{"formula": "tetragonal Rb₃TiF₇ (rubidium titanium fluoride)", "sg": "P4/mbm", "case": "-0.5% biaxial strain in the (001) plane", "xc": "SevenNet-l3i5 (machine-learned potential)", "V/N [Å^3/atom]": 18.8, "lab value": "unstrained Rb3TiF7 (P4/mbm): volume = 18.28 Å³/atom (diffraction)"}